We ran HSE on monoclinic double perovskite Sr₂CrSbO₆ [C2/m] (uud spin arrangement) and found that its calculated band gap is 3.3 eV.

When orthorhombic Ag₂GeS₃ [Cmc2₁] is calculated with PET-OMat-S (machine-learned potential), the formation energy is -0.2 eV/atom. Experiment gives Ag2GeS3 (Cmc21) a formation enthalpy of -198 kJ/mol (298 K, EMF).

We ran GGA-PBEsol on trigonal NaLiZnTe₂ [P3m1] and found that its formation energy is -0.7 eV/atom.

When tetragonal CsRbH₂ [P4/mmm] (biaxial ε∥ = +1.2%, (110) plane) is calculated with GW (G0W0 from PBE), the calculated smallest direct gap is 4.813 eV.

When trigonal YAl₆BN₈ [P3m1] is calculated with DD-r²SCANH, the calculated band gap is 4.6 eV.

When monoclinic Sr₂VO₃ [C2/m] is calculated with GGA-PBEsol, the formation energy is -2.3 eV/atom.

We ran r²SCAN+D3(BJ) on monoclinic W₃MoSe₄Te₄ [Pm] and found that its density of states within about 0.4 eV of the Fermi level is 0.242 states/eV per atom.

When tetragonal Y₂Cu₄Sb₅ [I4/mmm] is calculated with PET-OMAD-S (machine-learned potential) (remark: without LO-TO splitting), the highest zone-center phonon is 198 cm-1.

When cubic HfNbF₆ [Fm3̄m] is calculated with r²SCAN, the volume is 18 Å³/atom.

When monoclinic K₂BaCd₂Se₄ [C2/m] is calculated with GGA-PBEsol, the mean distance from the K site to its 14 nearest neighbours is 3.826 Å.

We ran HSE on tetragonal UCo₂Ge₂ [I4/mmm] (biaxial ε∥ = +2.4%, (001) plane) (remark: doubtful) and found that its volume is 18 Å³/atom. Experimentally, unstrained UCo2Ge2 (I4/mmm) has a volume of 15.81 Å³/atom (diffraction).

When tetragonal Rb₂TiWN₄ [I4̄] (biaxial ε∥ = +1%, (001) plane) is calculated with r²SCAN, the hole mass (harmonic mean over directions) is 0.711 m_e, the energy relative to the unstrained cell is 1.108 meV/atom and the mean in-plane stress, positive in tension is 0.951 GPa.

We ran WC on TiMnFe2Ir2Al2 [P-4m2] and found that its magnetic moment is 0.4 μB/atom.

We ran MGGAC on trigonal Co₂NiPd₃ [P3m1] (with the lattice vectors of Co₂NiCu₃) and found that its magnetic moment is 0.9 μB/atom.

We ran LDA on monoclinic Ti₃PtSi₄ [Pm] (uniaxial strain ∥ [001]: -1.5%) and found that its density of states within about 0.2 eV of the Fermi level is 0.642 states/eV per atom.

We ran HSE on hexagonal BaAg₂Si [P6₃/mmc] (remark: doubtful: it includes the strain energy of another functional's geometry) and found that its formation energy is -0.2 eV/atom.